[HSE06+BSE] HfZnY₂O₆ (C2/m, no. 12): binding energy of the lowest zero-momentum exciton = 0.506 eV, lowest bright exciton energy = 5.199 eV, index of refraction n at a wavelength of 589 nm accounting for electron-hole attraction = 2.062
[PBEsol+SOC] CaLaPd2As2 (P-3m1): DOS within ~0.2 eV of E_F = 0.322 states/eV per atom
[DFT-PBEsol] Au₂Co₇ (P3̄1m, no. 162): net magnetization = 1.3 μB per atom
[HSE06+D3] CH₆BF₄N₃ (R3m, no. 160), pressurized to 6 GPa: V/N = 7 Å³/atom [observed: CH6BF4N3 (R3m) at ambient pressure: volume = 9.73 Å³/atom (diffraction)]
[WC] Cd3SbBr3 (Pm-3m): DOS within ~0.2 eV of E_F = 0.173 states/eV per atom
[MACE-MPA-0 (machine-learned potential)] Ga₆BAs₇ (R3m, no. 160): formation energy per atom = -0.2 eV per atom
[DFT-r2SCAN] GaIn₄N₅ (I4̄, no. 82), +2.4% biaxial strain in (001), no Poisson relaxation: energy difference ΔE with respect to the unstrained lattice = 16.03 meV/atom, average in-plane normal stress (+ tensile, − compressive) = 6.905 GPa
[DFT-PBEsol] Cu₂Pd₆Ca₃Ba (R3m, no. 160): DOS within ~0.4 eV of E_F = 0.409 states/eV per atom
[MACE-MPA-0 (machine-learned potential)] Nb₂W₂C₃ (C2/m, no. 12): min. optical phonon freq. at Γ (imag. as negative) = 83.70 1/cm
[PET-OMat-S (machine-learned potential)] Cu2Al3 (P-3m1), +0.8% biaxial strain in the (10-10) plane: V/N = 15 Å³/atom
[DFT-PBEsol] Al₈Ti (I4/mmm, no. 139): DOS within ~0.2 eV of E_F = 0.560 states/eV per atom, G_H = 19.95 GPa, aggregate Young's modulus Y (VRH) = 55.82 GPa, second-order elastic constant C11 = 110.5 GPa, second-order elastic constant C12 = 91.77 GPa, second-order elastic constant C13 = 70.62 GPa
[DFT-r2SCAN] Sc₂CdO₄ (P4̄2m, no. 111): formation energy per atom = -2.8 eV per atom
[DFT-r2SCAN] Hf2Ti4NiSb (Pm), -0.8% biaxial strain in the (100) plane: longest Ti bond length in the first coordination shell = 3.223 Å, ε_zz (z normal to the (100) plane) = 0.530 %
[PET-OMat-S (machine-learned potential)] Zr8Cr (I4/mmm): formation energy per atom = 0.1 eV per atom
[DFT-r2SCAN] MnNi2 (C2/m), +2.25% uniaxial strain along [010]: net magnetization = 0.0 μB per atom
[PBEsol+SOC] PdMn₂Sc₃ (P4/mmm, no. 123): net magnetization = 0.6 μB per atom